DFT results

| Formula | Symmetry | Theory | Result | expt. |
|---|---|---|---|---|
| ZnBeS2 | Pna2_1 | PBE | net spin moment 0.00 μB/atom | - |
| Zn2FeO4 | C2/c | r2SCAN+U | net spin moment 0.00 μB/atom | - |
| RbVCl3 | P6_3/mmc | PBE | mean atomic volume 26.8 Å^3/atom | volume = 25.77 Å³/atom (diffraction) |
| Rb2LiLaBr6 | Fm-3m | r²SCAN | bulk elastic modulus 18 GPa | - |
| Sr2CuFeO5 | P4/mmm | r2SCAN+U | net spin moment 0.00 μB/atom | - |
| NaLi(BF4)2 | C2/m | r²SCAN | calculated smallest direct gap 9.22 eV | - |
| K2CoO3 | Cmcm | r2SCAN+U+rVV10 | maximum local magnetic moment 2.84 μ_B; μ0M 0.00 T; min(E_non-FM) − EFM -332 meV per magnetic atom | - |
| Tl2O3 | R-3c | r²SCAN | density ρ 10.54 g/cm3; decomposition energy ΔEd (compound minus competing phases) 23 meV atom⁻¹; cohesive energy Ec 3.30 eV/atom; total DOS at the Fermi energy 0.04 per eV per atom | Tl2O3 (Ia-3): density = 10.19 g/cm³ (black oxide), cohesive energy = 3.12 eV per atom (heats of formation) |